| formula | space group | system | measured | functional | remark | electron affinity [eV] |
|---|---|---|---|---|---|---|
| rock-salt PbSe | Fm-3m | (001) surface, 9.3 Å film | PbSe (Fm-3m): electron affinity 4.2 eV | DFT (r2SCAN) | - | 3.56 |
| InGaPSb | R3m | (11-20) surface, 8.6 Å film | - | DFT (PBE) | - | 3.94 |
| alpha-ThSiO4 (110) surface | - | t_film = 10.1 Å | - | DFT (r2SCAN) | - | 2.53 |
| ordered Hf0.5Zr0.5S2 (100) surface | I-4m2 | t_film = 5.1 Å | - | DFT (PBE) | - | 4.95 |
| CdTeMoO6 | P-421m | two-dimensional crystal, 1 monolayer | - | r2SCAN+rVV10 | - | 4.76 |
| Sn (0001) surface | P63/mmc | hydrogen-terminated film, 7.7 Å thick | - | RPBE | - | 4.29 |
| PbSnTe2 (110) surface | P4/mmm | t_film = 19.4 Å | - | HSE06@PBE | - | 3.42 |
| SnSSe | P3m1 | two-dimensional crystal, 2-layer | - | PBE+D3(BJ) | - | 5.45 |
| clinopyroxene MgGeO3 (001) surface | - | t_film = 10.3 Å | - | PBE+D3(BJ) | - | 4.37 |
| SnSb2S2Te2 | R3m | sheet, 1 layer | - | hybrid DFT (HSE06) | doubtful | 4.72 |
| ordered GaTe0.5Se0.5 | - | two-dimensional crystal | - | PBE0@PBE | doubtful | 3.09 |
| wurtzite GaN | P63mc | (10-10) surface, 8.3 Å film | electron affinity 4.06 eV ((10-10) face, scanning tunnelling spectroscopy in vacuum) | DFT (r2SCAN) | - | 3.88 |
| In2Al3As5 | R3m | (11-20) surface, 8.3 Å film | - | DFT (LDA) | - | 4.16 |
| GeSb2Te4 | - | Bi_Sb (site 1 of 2) in a sheet, site fraction 1/8 | - | DFT (r2SCAN) | doubtful | 4.14 |
| ordered Cd0.5Zn0.5Se (11-20) surface | P3m1 | t_film = 8.3 Å | - | DFT (LDA) | - | 4.12 |
| MoSi3C4 | P3m1 | (11-20) surface, 4.6 Å film | - | DFT (PBEsol) | - | 4.99 |
| LuAgSe2 (001) surface | P212121 | t_film = 20.1 Å | - | HSE06@PBE | - | 4.13 |
| PtPBr | P3m1 | two-dimensional crystal, 1 monolayer | - | DFT (LDA) | doubtful | 4.65 |
| CsKMnH6 | F-43m | (110) surface, 9.0 Å film | - | DFT (PBEsol) | - | 3.27 |
| BiSbTe3 | - | two-dimensional crystal | - | DFT (LDA) | - | 4.53 |
| Bi2Sb2S3Te3 | Cm | sheet, 1 layer | - | PBE+D3(BJ) | - | 4.52 |
| ordered InAs0.5Sb0.5 (11-20) surface | P3m1 | t_film = 4.5 Å | - | hybrid DFT (HSE06) | - | 3.35 |
| α-quartz GeO2 (0001) surface | P3221 | t_film = 7.6 Å | - | DFT (PBEsol) | - | 5.43 |
| Sn3S5Se | R3 | two-dimensional crystal, 2-layer | - | PBEsol+D3(BJ) | doubtful | 5.33 |